Calculated properties

ZnSnAsP in P-4 (2 + 2 superlattice) was studied in HSE06, where its theoretical VBM–CBM gap equals 1.17 eV.
Within HSE06, MnCu5 in Amm2 (remark: not the ground state) is found to have a theoretical VBM–CBM gap of 0.00 eV.
Within HSE06, a sheet of CoSe (two layers, parallel, Se over a hollow) is found to have a theoretical VBM–CBM gap of 0.00 eV.
Within r²SCAN, Ba2Ir3Pt in R-3m is found to have a theoretical VBM–CBM gap of 0.00 eV.
Within HSE06, CaPbTl2Se2Br2 in R3m (2 + 2 superlattice) is found to have a theoretical VBM–CBM gap of 1.30 eV.
Cr2Ru5Rh5 in Pmmm (1 + 1 superlattice) was studied in PBEsol, where its theoretical VBM–CBM gap equals 0.00 eV.
Measurements on SnSb (alloy, R-3m) find a band gap of 0 eV (metallic, no gap). Within HSE06, SnSb in Pmna (m/n superlattice, m = 4, n = 4) is found to have a theoretical VBM–CBM gap of 0.00 eV.
CsRb2Au3As2 in R-3m was studied in HSE06, where its theoretical VBM–CBM gap equals 1.83 eV.
ordered Zn0.5Cd0.5S0.25Se0.25Te0.5 in P-4 (m/n superlattice, m = 2, n = 2) was studied in HSE06, where its theoretical VBM–CBM gap equals 1.87 eV.
TiNi2SiGe in I4mm (m/n superlattice, m = 1, n = 1) was studied in HSE06, where its theoretical VBM–CBM gap equals 0.00 eV.
CaAsH in R3m was studied in SCAN+rVV10, where its theoretical VBM–CBM gap equals 0.71 eV.
TaSbRh6 in P4/mmm (m/n superlattice, m = 2, n = 2) was studied in optB88-vdW, where its theoretical VBM–CBM gap equals 0.00 eV.
AgLaPd2Al2 in P-3m1 was studied in HSE06, where its theoretical VBM–CBM gap equals 0.00 eV.
LiCa2CuO4 in P4/mmm was studied in HSE06 (remark: doubtful: two programs disagree under PBEsol), where its theoretical VBM–CBM gap equals 1.81 eV.
Within DSH, AgAuAl2S4 in P3m1 (m/n superlattice, m = 2, n = 2) is found to have a theoretical VBM–CBM gap of 2.52 eV.
Within HSE06, Cr2Rh in Fd-3m is found to have a theoretical VBM–CBM gap of 0.00 eV.
Within LDA (VWN), LiCoIrSi in P3m1 (m/n superlattice, m = 3, n = 3) is found to have a theoretical VBM–CBM gap of 0.00 eV.
MgZrNi4 in F-43m was studied in PBEsol, where its theoretical VBM–CBM gap equals 0.00 eV.
K2ScInO4 in P-3m1 (1 + 1 superlattice) was studied in DD-RSH-CAM, where its theoretical VBM–CBM gap equals 5.56 eV.
Within LDA (VWN), ordered Sc2In0.5Ga0.5S in P-6m2 (m/n superlattice, m = 1, n = 1) is found to have a theoretical VBM–CBM gap of 0.00 eV.
In experiments on VB (Cmcm), the band gap is 0 eV (metallic, no gap). VB in Pnma was studied in MS1, where its theoretical VBM–CBM gap equals 0.00 eV.
Experiment gives GaN (F-43m) a band gap of 3.3 eV (zincblende, 0 K). Within LDA, zinc-blende GaN is found to have a theoretical VBM–CBM gap of 1.74 eV.
Within HSE12s, Au3CuIn in P3m1 is found to have a theoretical VBM–CBM gap of 0.00 eV.
CaPtSi in P4/nmm was studied in PBEsol, where its theoretical VBM–CBM gap equals 0.00 eV.
Pd3CuIn in C2/c was studied in LDA, where its theoretical VBM–CBM gap equals 0.00 eV.
Ba2FeRuO6 in Fm-3m was studied in LAK, where its theoretical VBM–CBM gap equals 0.46 eV.
Within PBEsol, BaWNiAs2 in I-4m2 is found to have a theoretical VBM–CBM gap of 0.00 eV.
In2S in R-3m was studied in BEEF-vdW, where its theoretical VBM–CBM gap equals 0.00 eV.
Within HSE06, Si2Ge2N4SO in Cm (m/n superlattice, m = 1, n = 1) is found to have a theoretical VBM–CBM gap of 4.80 eV.
When Ag (Fm-3m) is measured, the band gap is 0 eV (a metal, no gap). Ag in Im-3m was studied in HSE06, where its theoretical VBM–CBM gap equals 0.00 eV.
In the lab, PtSi (Pnma) shows a band gap of 0 eV (B31, a metal, no gap). Within HSEsol, MnP-type PtSi is found to have a theoretical VBM–CBM gap of 0.00 eV.
Within TASK, SrNiCuGe in P63mc is found to have a theoretical VBM–CBM gap of 0.00 eV.